Computed values

- 6H-perovskite Ba3MgSb2O9: PBE+D3 calculated band gap 2.93 eV
- CsErZnSe3 [Cmcm, no. 63], on the r2SCAN+rVV10 structure: r²SCAN0 (remark: 4f levels left out) calculated least direct gap 4.09 eV [observed: optical gap = 2.56 eV (for the face normal to the 10.9 Å axis, at an unstated temperature, by optical absorption, on a single crystal)]
- rhombohedral BiFeO3: r²SCANh calculated band gap 3.17 eV
- Tl3PS4 [Pnma, no. 62]: SCAN volume 27.3 Å³ per atom [observed: volume = 26.53 Å³/atom (diffraction)]
- wurtzite MgTe [P63mc]: optB86b-vdW volume 33.9 Å³ per atom [observed: volume = 32.42 Å³/atom (diffraction)]
- B6O [R-3m, no. 166]: r²SCAN+rVV10 cohesive energy 6.57 eV per atom
- columbite CoNb2O6: r²SCAN+D3 spin moment of Co 2.55 μB
- LiF [Fm-3m]: RPBE bulk modulus 58 GPa [observed: bulk modulus = 65 GPa]
- PdH [Fm-3m]: r²SCAN+rVV10 isotropic shear modulus 41.9 GPa, isotropic Young's modulus 117 GPa, isotropic Poisson's ratio 0.400, elastic constant C11 224 GPa, elastic constant C12 182 GPa, elastic constant C13 182 GPa
- dimorphite (As4S3): r²SCANh volume 29.3 Å³ per atom [observed: volume = 26.28 Å³/atom (diffraction)]
- honeycomb Li2IrO3: HSEsol lattice constant a 5.042 Å, lattice constant b 8.771 Å, lattice constant c 5.055 Å, cell angle β 109.21 degrees [observed: a = 5.175, b = 8.936, c = 5.119 Å (single crystal, 295 K, single-crystal X-ray diffraction, on the paper's own axes)]
- columbite MnNb2O6: HSEsol calculated least direct gap 3.63 eV
- cubic AlP: revTPSS volume 20.6 Å³ per atom
- zero-dimensional perovskite Cs4PbBr6: HSE06 calculated least direct gap 4.79 eV [observed: optical gap = 3.6 eV (powder, 295 K, diffuse reflectance)]
- CsYCdSe3 [Cmcm], on the r2SCAN+rVV10 structure: B3LYP calculated band gap 3.47 eV [observed: optical gap = 2.54 eV (for light along the 11.1 Å axis, at an unstated temperature, by optical absorption, on a single crystal)]
- NbBr5 [P-1, no. 2]: r²SCAN+rVV10 lattice constant a 6.485 Å, lattice constant b 7.067 Å, lattice constant c 9.614 Å, cell angle α 108.93 degrees, cell angle β 90.89 degrees, cell angle γ 116.15 degrees
- Os [P6_3/mmc, no. 194]: r2SCAN bulk modulus 431 GPa [observed: bulk modulus = 411 GPa (hcp, powder, 300 K, angle-dispersive XRD in diamond anvil cell)]
- K2FeGe3Se8 [P2_1, no. 4]: rev-vdW-DF2 formation energy -0.50 eV per atom
- Co2FeGa [Fm-3m]: PBEsol formation energy -0.23 eV per atom [observed: formation enthalpy = -103 kJ/mol (give or take 0.027, at 298 K, by direct synthesis calorimetry)]
- blue gold (AuIn2): HSEsol formation energy -0.29 eV per atom [observed: formation enthalpy = -18 kcal/mol (298.15 K)]
- trogtalite (CoSe2): optB88-vdW longitudinal speed of sound 5.24 km/s, transverse speed of sound 3.04 km/s, Debye temperature 390 K [observed: Debye temperature = 345 K (calorimetric, low-temperature specific heat)]
- PtHg2 [P4/mmm, no. 123]: optB86b-vdW volume 22.4 Å³ per atom [observed: volume = 21.33 Å³/atom (diffraction)]
- fluorite-type LaH2 [Fm-3m]: PBE0 net magnetic moment 0.00 μB per atom
- 2H-MoSe2: MS2 volume 21.6 Å³ per atom